[PBEsol] LiGdSiO4 in Pnma, compare: structure: PBEsol equilibrium volume = 12.16 Å^3/atom, formation energy calculated with the PBEsol functional = -3.023 eV per atom, largest magnetic moment on any atom in GGA-PBEsol = 6.78 Bohr magnetons
[PBEsol] LuMg₂ intermetallic in No. 63, compare: structure: PBEsol equilibrium volume = 24.08 Å^3/atom, formation energy calculated with the PBEsol functional = -0.015 eV per atom, largest magnetic moment on any atom in GGA-PBEsol = 0.00 Bohr magnetons
[PBEsol] anatase-type ZrO₂, compare: structure: PBEsol equilibrium volume = 14.19 Å^3/atom, formation energy calculated with the PBEsol functional = -3.470 eV per atom [experiment: ZrO2 (P21/c): volume 11.74 Å³/atom (diffraction); ZrO2 (monoclinic, P21/c): formation enthalpy -1100.6 kJ/mol, or -3.8023 eV/atom (298 K)]
[PBEsol] Y3Ni8Ge8 in I4/mmm, compare: mixture: PBEsol equilibrium volume = 14.96 Å^3/atom, formation energy calculated with the PBEsol functional = -0.628 eV per atom